| crystal | symmetry | case | lab value | functional | remark | result |
|---|---|---|---|---|---|---|
| MgSnI<sub>5</sub>Br | - | sheet | - | HSE06 hybrid DFT | doubtful: it includes the strain energy of another functional's geometry | enthalpy of mixing from the two-dimensional end members MgSnBr<sub>6</sub> and MgSnI<sub>6</sub> of the same structure type 2.446 meV/atom |
| WSSe | R3m, rhombohedral | sheet, 1-layer slab | - | DFT-LDA | doubtful | electron affinity 3.45 eV |
| W<sub>3</sub>Mo<sub>5</sub>N<sub>8</sub> | P3m1, trigonal | - | - | AM05 | - | density of states within about 0.4 eV of the Fermi energy 0.388 states/eV per atom |
| AlB2-type hafnium diboride | P6/mmm, hexagonal | neutral Vac<sub>Hf</sub> center, Hf-rich environment, 24 atoms per supercell | - | PET-OMat-S (machine-learned potential) | - | ΔE<sub>f</sub> 5.03 eV |
| trigonal lithium niobate | - | neutral Nb<sub>Li</sub> center, 40 atoms/cell | - | PW91 | - | net spin magnetic moment per cell 1.992 μB; maximum local spin moment 0.737 μB |
| Ni<sub>2</sub>GeSi(110) | Pmm2, orthorhombic | 6.9 Å thick film | - | DFT (PBE) | - | calculated band-gap energy 0.00 eV |
| InSb<sub>3</sub>Se<sub>2</sub>Te<sub>4</sub> | Pm, monoclinic | sheet, 1-layer slab | - | PBE+D3(BJ) | - | mean NN distance 2.912 angstrom; z<sub>max</sub> − z<sub>min</sub> of the atomic positions 7.240 angstrom; lattice constant a 4.159 angstrom; lattice constant b 7.162 angstrom |
| B1 lutetium monoselenide(110) | - | 7.8 Å thick film | - | DFT (PBEsol) | - | mean NN distance 2.739 angstrom; distance between the top and bottom atomic planes of the slab 6.133 angstrom; minimum interatomic distance 2.694 angstrom |
| InVSe<sub>4</sub> | P2/m, monoclinic | - | - | PBE+D3(BJ) | - | magnetic moment per atom 0.07 μ_B/atom |
| MgZn<sub>2</sub>O<sub>3</sub> | P3m1, trigonal | - | - | rigid-ion Morse (force field) | - | volume per atom 11.8 A^3/atom |
| molybdenum ditelluride | - | neutral Vac<sub>Te</sub> center (site 2 of 2) in a sheet, 36 atoms/cell | - | DFT-LDA | - | electron work function 4.74 eV |
| Ti4Si3Ge | P2/m | - | - | SCAN | - | density of states within about 0.4 eV of the Fermi energy 0.567 states/eV per atom |
| corundum-type indium(III) sulfide | - | - | volume = 21.83 Å³/atom (diffraction) | PET-MAD-S 1.6 (machine-learned potential) | - | volume per atom 22.2 A^3/atom |
| Ge<sub>4</sub>SnSiN<sub>8</sub> | Pm, monoclinic | - | - | MACE-MPA-0 (machine-learned potential) | - | bulk modulus K 154 GPa |
| stishovite (silica) | P4<sub>2</sub>/mnm, tetragonal | N<sub>O</sub> center, with 25% nitrogen | undoped SiO2 (P42/mnm): optical gap = 8.75 eV (single crystal, 290 K, optical absorption threshold) | HSE03 | - | calculated maximum gap around the Fermi energy 2.824 eV; calculated HOMO-LUMO energy gap ΔE<sub>HL</sub> 1.962 eV; net spin magnetic moment per cell 0.997 μB; maximum local spin moment 0.605 μB |
| PtNiGeSi | P2<sub>1</sub>/m, monoclinic | - | - | SevenNet-l3i5 (machine-learned potential) | - | Hill shear modulus 38.33 GPa; Hill-averaged Young's modulus 105.6 GPa |
| ThCoSi<sub>3</sub> | I4mm, tetragonal | - | - | r2SCAN meta-GGA | - | density of states within about 0.2 eV of the Fermi energy 0.311 states/eV per atom |
| In<sub>2</sub>CS | P3m1, trigonal | - | - | PET-MAD-S 1.6 (machine-learned potential) | - | elastic stiffness coefficient c<sub>44</sub> 17.45 GPa; ν<sub>H</sub> 0.308; polycrystalline longitudinal elastic wave velocity v<sub>l</sub> 4.571 km/s; transverse sound velocity v<sub>t</sub> of the polycrystalline aggregate 2.410 km/s; θ<sub>D</sub>^el 291.2 K |
| Li<sub>2</sub>Mg(100) | Cmcm, orthorhombic | 12.2 Å thick film | - | MEAM (force field) | - | specific surface energy 0.50 J/m2 |
| Sc<sub>4</sub>AlN<sub>5</sub>(010) | Immm, orthorhombic | 6.6 Å thick film | - | HSEsol | - | ionization energy 4.27 eV |
| zinc silicon nitride | P3m1, trigonal | neutral Si<sub>i</sub> center, 36 atoms/cell | - | DFT-LDA | - | maximum atomic displacement in the host lattice 1.735 angstrom |
| SnSiGe2 | P63mc | under +0.8% of biaxial strain in the (0001) plane (on the ordered crystal's own axes) | - | PW91 | - | density of states within about 0.4 eV of the Fermi energy 0.067 states/eV per atom |
| ScIn<sub>3</sub>O<sub>6</sub> | R3, rhombohedral | - | - | LAK | - | calculated maximum gap around the Fermi energy 3.232 eV; calculated HOMO-LUMO energy gap ΔE<sub>HL</sub> 3.232 eV |
| K4TiO4 | P-1 | - | - | HSE06 hybrid DFT | - | calculated band-gap energy 4.76 eV |